Simulation summary

Formula	Space group	System	Functional	Volume per atom [Å³/atom]	experiment
ScSbGe₂Te₂	P4mm	-	PBEsol	23.1	-
tetragonal BaTiO₃	P4mm	-1% biaxial strain in the (100) plane	PBEsol	12.5	unstrained BaTiO3 (P4mm): volume = 12.85 Å³/atom (diffraction)
BaSrZr₂O₆	P4/mmm	+0.8% uniaxial strain along [100]	MACE-MPA-0 (machine-learned potential)	15.2	-
Sc₃V₃Tl₂C₂	P4̄m2	-	PBE	16.2	-
Al₂B₃N₅	C2	-	PBEsol	7.5	-
MnFeGaAs	P2₁	+1.5% biaxial strain in the (010) plane	PET-OMat-S (machine-learned potential)	13.6	-
GaAl₂As₂Sb	Imm2	-	MACE-MPA-0+D3(BJ) (machine-learned potential)	24.5	-
cubic BaCl₂	-	+1.5% uniaxial strain along [001]	PBEsol	31.8	unstrained BaCl2 (Fm-3m): volume = 32.95 Å³/atom (diffraction)
zabuyelite (Li2CO3)	C2/c	+0.8% biaxial strain in the (001) plane	SevenNet-0 (machine-learned potential)	10.4	unstrained Li2CO3 (C2/c): volume = 9.74 Å³/atom (diffraction)
Ti3Nb3C4	P-3m1	at 5 GPa	PET-OMat-S (machine-learned potential)	12.7	-
Cs₃RbLi₂In₂Br₁₂	R3m	-	PBEsol	31.8	-
MnFe₃Ni₄	P2/m	+1.5% biaxial strain in the (001) plane	CHGNet 0.3.0 (machine-learned potential)	11.5	-